DFT results

r²SCAN+rVV10 predicts that AuTlSb (space group Pna21) has a cell volume per atom of 26 Å^3/atom.
DFT-r2SCAN predicts that a (0001) slab of Pd₇Sc₂Nb₁₂Mo₈Se₈S₃₂ (space group R3m) (slab: large) has an energy of oxygen adsorption with the regularized-restored SCAN (r²SCAN) functional of 2.74 eV, a r2SCAN-calculated adsorption energy E_ads for OOH of 4.00 eV and a r2SCAN adsorption energy of O relative to that of OOH of -1.26 eV.
r²SCAN+U gives Mg₅Mn₂O₈ (space group Immm) a density ρ of 3.96 g/cm^3 and a formation energy ΔEcp relative to the most competing phases of 28 meV atom⁻¹.
Measurements on Y2O3 (cubic, Ia-3) find a density of 5 g/cm³ and a cohesive energy of 7.27 eV per atom (atomization enthalpy at 298 K, thermochemical cycle). DFT-r2SCAN gives hexagonal Y₂O₃ (space group P-3m1) a density ρ of 5.54 g/cm^3 and a cohesive energy Ec of 7.16 eV/atom.
r²SCAN+U+rVV10 gives Ti3Ge7WTcF32 (space group Cm) (remark: the magnetic order is undecided) a net spin moment of 0.1 μB/atom.
the study of doping limits (r²SCAN, against HSE06's band edges) gives Zn₂NiO₄ (space group P4₁22) a VBM-referenced Fermi energy at the hole-doping limit of 1.37 eV, a CBM energy minus n-type Fermi-level pinning energy of -0.06 eV and a doping limit (lesser of n-type and p-type) of -0.06 eV.
r²SCANh predicts that CdUO₄ (space group P2₁/c) has an E_f of -2.7 eV/atom.
DFT-r2SCAN predicts that KIr₄Si₄ (space group P4/mmm) has a cell volume per atom of 15 Å^3/atom.
DFT-HSE06 predicts that MgIr₂S₄ (space group Fd-3m) has a theoretical band gap of 2.3 eV.
DFT-r2SCAN gives Ni₃Rh₃Ge₂As₂ (space group Amm2) an E_f of -0.4 eV/atom.
the study of adsorption in BEEF-vdW (on RPBE's structures) gives a (110) slab of Co₄Al₃Si (space group P4/mmm) a BEEF-vdW ensemble standard deviation of the COOH adsorption energy of 0.21 eV, a spread of the binding energy difference between adsorbed COOH and HCOO across the BEEF-vdW ensemble of 0.18 eV and a BEEF-vdW ensemble standard deviation of the HCOO adsorption energy of 0.29 eV.
DFT-r2SCAN predicts that a (001) slab of Pb₁₅Zr₁₆TeO₄₈ (space group Cm) (remark: perhaps lowered by a distortion) has a γ_surf of 0.8 J m-2.
r²SCAN+rVV10 predicts that GaSb₂SeS₃Cl (space group P2₁/m) has a net spin moment of 0.0 μB/atom.
DFT-r2SCAN predicts that LaPd₃Si (space group P4mm) has a density ρ of 8.58 g/cm^3, a cohesive energy Ec of 5.09 eV/atom and a density of states at the Fermi level of 0.548 per eV per atom.
In the lab, Co2TiSi (Fm-3m) shows a formation enthalpy of -245.6 kJ/mol (powder, 298 K, high-temperature direct synthesis calorimetry). DFT-r2SCAN gives Co₂TiSi (space group Fm-3m) (non-spin-polarized) an E_f of -0.5 eV/atom.
r²SCAN+rVV10 predicts that a neutral Br vacancy defect (Vac_Br) in Ca₂YAgAsBr₅ (space group R-3m) (in the bromine-rich limit) has a formation energy E_f of 4.1 eV.
the study of doping limits (r²SCAN, against HSE06's band edges) gives Ba₃TiO₅ (space group I4/mcm) a VBM-referenced Fermi energy at the hole-doping limit of 0.74 eV.
DFT-r2SCAN predicts that CsPd2Sb2 (space group C2/m) has an incompressibility of 28 GPa.
DFT-r2SCAN gives MnTa₃S₆ (space group P6₃22) a net spin moment of 0.4 μB/atom.
DFT-HSE06 predicts that Li₃Ga₃N₄ (space group I-42m) has a theoretical minimum vertical gap between the valence and conduction bands of 3.21 eV, a theoretical electronic band gap Eg with SOC included of 3.21 eV, a density ρ of 4.79 g/cm^3 and a formation energy ΔEcp relative to the most competing phases of 155 meV atom⁻¹.
DFT-r2SCAN predicts that NaCa₁₄B₅N₁₅ (space group P4) has a net spin moment of 0.0 μB/atom.
r²SCAN+rVV10 predicts that Y₃N₂ (space group R-3m) has a shear modulus G of 50 GPa and a Young's modulus of 128 GPa.
r²SCAN+rVV10 gives KYNb₆Cl₁₈ (space group R3) a density ρ of 3.52 g/cm^3, a formation energy ΔEcp relative to the most competing phases of -16 meV atom⁻¹ and a cohesive energy Ec of 4.53 eV/atom.
DFT-r2SCAN predicts that Ta7Ni18Pd3 (space group C2/m) has an incompressibility of 240 GPa.